Experiment gives TmPO4 (I41/amd) a Young's modulus of 162 GPa (polycrystal, 98% dense) and a Poisson's ratio of 0.303 (polycrystal, 98% dense). With PBE, we obtain for TmPO4 (I41/amd) a polycrystalline shear modulus G of 67.7 GPa, an isotropic modulus of elasticity E of 175 GPa, an isotropic transverse contraction ratio of 0.295, a single-crystal elastic constant C11 of 259 GPa, a single-crystal elastic constant C12 of 29.0 GPa and a single-crystal elastic constant C13 of 96.7 GPa.
In the lab, Cr3Si (Pm-3n) shows a shear modulus of 137 GPa, a Young's modulus of 342 GPa (single crystal, Voigt-Reuss mean of ultrasonic elastic constants), a Poisson's ratio of 0.286, a C11 of 416 GPa and a C12 of 98.7 GPa. With r2SCAN+D4, we obtain for A15 trichromium silicide a polycrystalline shear modulus G of 166 GPa, an isotropic modulus of elasticity E of 372 GPa, an isotropic transverse contraction ratio of 0.116, a single-crystal elastic constant C11 of 411 GPa, a single-crystal elastic constant C12 of 36.6 GPa and a single-crystal elastic constant C13 of 36.6 GPa.
Calculations on Bi2ZnB2O7 (Pba2) with LAK yield a polycrystalline shear modulus G of 50.0 GPa, an isotropic modulus of elasticity E of 129 GPa, an isotropic transverse contraction ratio of 0.290, a single-crystal elastic constant C11 of 177 GPa, a single-crystal elastic constant C12 of 64.9 GPa and a single-crystal elastic constant C13 of 72.7 GPa.
Measurements on YAl2 (Fd-3m) find a C11 of 171 GPa. With r2SCAN, we obtain for C15 yttrium dialuminide a polycrystalline shear modulus G of 68.5 GPa, an isotropic modulus of elasticity E of 162 GPa, an isotropic transverse contraction ratio of 0.184, a single-crystal elastic constant C11 of 189 GPa, a single-crystal elastic constant C12 of 33.7 GPa and a single-crystal elastic constant C13 of 33.7 GPa.